compound & symmetry & method & calculated band gap E$_{g}$ [eV] & measured \\
\hline
Ca$_{6}$ZrO$_{8}$ & Fm$\bar{3}$m & r²SCAN & 4.6 & - \\
palladium cobaltate delafossite & - & r2SCAN+U & 0.0 & band gap 0 eV (delafossite, metallic, no gap) \\
PdVF$_{6}$ & P$\bar{1}$ & r2SCAN+U & 1.2 & - \\
AgRhTeO₆ & P3̄1c & r²SCAN & 0.0 & - \\